First-principles data

We ran HSE06 on intermetallic YNi4GaAl2 (10-10) (R-3m, No. 166) (3.5 Å slab) (remark: doubtful: it includes the strain energy of another functional's geometry) and found that its surface energy per unit area is 1.77 J m⁻².
We ran BEEF-vdW on the (001) facet of chromium zirconium sulfide Cr2ZrS4 (C2/m, No. 12) (16.2 Å slab) and found that its density of states N(E) averaged over approximately EF ± 0.2 eV is 0.493 states/eV per atom, its spin polarization P close to the Fermi level is 41.18 % and its maximum local spin moment is 2.896 μB.
We ran r2SCAN on the scandium sulfide Sc5S7 (C2/m, No. 12) and found that its lattice parameter a is 12.05 angstrom, its b lattice parameter is 3.581 angstrom and its cell length c is 11.07 angstrom.
When MgCd3Te4 (Amm2) is calculated with HSE06, the computed width of the largest electronic gap close to EF is 1.875 eV and the computed electronic gap between occupied and empty levels is 1.875 eV.
We ran r2SCAN on intermetallic VFePt2 (100) (Pmmn, No. 59) (4.3 Å slab) (remark: doubtful) and found that its work function is 4.87 eV.
When the point defect La_{Lu} in lutetium copper silicide LuCuSi (P63/mmc, No. 194) (1 out of 8) is calculated with rev-vdW-DF2, the density of states N(E) averaged over approximately EF ± 0.4 eV is 0.400 states/eV per atom.
When intermetallic Au3Ga2Al (Pmmn, No. 59) is calculated with MACE-MPA-0 (machine-learned potential), the lowest zone-center optical phonon frequency (negative if imaginary) is 28.91 cm⁻¹.
When the point defect Sb_{S} (site 2 of 4) in tantalum tungsten molybdenum sulfide Ta2WMoS8 (P-6m2, No. 187) (dopant: Sb, 12.5%) is calculated with r²SCAN+D3(BJ), the density of states N(E) averaged over approximately EF ± 0.4 eV is 0.469 states/eV per atom.
We ran r²SCAN+D3(BJ) on the point defect V_{In}^0 (next to 1 Ga and 3 Te) in InGaSeTe (R3m, No. 160) (32-atom simulation cell) and found that its mean radial shift ⟨Δr⟩ of the defect's first neighbours (negative if inward) is -0.544 angstrom and its largest displacement magnitude among host-lattice atoms is 0.674 angstrom.
We ran r2SCAN on Rb4TeSSe4 (Cm) and found that its average distance d_avg from Te to the 2 nearest atoms is 2.563 angstrom and its average distance d_avg from S to the 2 nearest atoms is 2.254 angstrom.
We ran HISS on the point defect V_{S}^0 (site 2 of 4) in a sheet of hafnium platinum sulfide Hf3PtS8 (36-atom simulation cell) and found that its computed width of the largest electronic gap close to EF is 2.070 eV and its computed electronic gap between occupied and empty levels is 2.070 eV.
We ran HISS on intermetallic MgY2Rh3 (10-10) (P-3m1, No. 164) (12.1 Å slab) (remark: doubtful: it includes the strain energy of another functional's geometry) and found that its surface energy per unit area is 1.61 J m⁻².
We ran TM on the point defect S_{O} in strontium silver oxide SrAgO2 (P4/mmm, No. 123) (1 out of 16) and found that its density of states N(E) averaged over approximately EF ± 0.4 eV is 0.160 states/eV per atom.
When intermetallic Fe6Co (110) (I4/mmm, No. 139) (4.0 Å slab) is calculated with PBEsol, the work function is 4.91 eV.
We ran SevenNet-0 (machine-learned potential) on titanium(III) oxide (Pbcn, No. 60) and found that its atomic volume is 10.3 Å3/atom. In experiments on Ti2O3 (R-3c), the volume is 10.44 Å³/atom (diffraction).
We ran r2SCAN on the point defect O_{N} (site 5 of 5) in Ga4Al2N5As (P3m1, No. 156) (1 out of 15) and found that its lattice parameter a is 3.288 angstrom, its cell length c is 16.47 angstrom, its average bond length at the dopant site (4 nearest neighbors) is 2.055 angstrom and its volume change per atom is 1.123 %.
When the (001) surface of YCoGe2 (Cmcm) (4.1 Å film) is calculated with HSE06, the density of states N(E) averaged over approximately EF ± 0.2 eV is 0.550 states/eV per atom.
When HfTiS3Se (Pm, No. 6) is calculated with PBEsol, the density of states N(E) averaged over approximately EF ± 0.4 eV is 0.191 states/eV per atom.
We ran HSE06 on a (100)-cut slab of Au3SbBi2 (film thickness ca. 14 Å, Miller–Bravais indices {11-20} in the hexagonal parent, Sn substitution at the outermost Bi positions) and found that its work function is 4.24 eV.
When Mn substituting for Ti (site 2 of 3) in Ti5Ru6Zn (C2/m) (1 in 10) is calculated with PET-OMat-S (machine-learned potential), the substitution energy is 1.70 eV.
We ran r2SCAN on the point defect Ca_{i}^0 in intermetallic CaSc2In9 (P4/mmm, No. 123) (24-atom supercell, elemental reference states) and found that its ΔEf is 1.97 eV.
When Ti2V3C4 (C2/m) is calculated with PBEsol, the density of states N(E) averaged over approximately EF ± 0.4 eV is 0.422 states/eV per atom.
When intermetallic NiPtBi2 (11-20) (P-3m1, No. 164) (8.5 Å slab) is calculated with HSE06, the work function is 4.40 eV.
We ran r2SCAN on intermetallic CoCu3 (010) (C2/m, No. 12) (3.7 Å slab) and found that its surface energy per unit area is 1.96 J m⁻².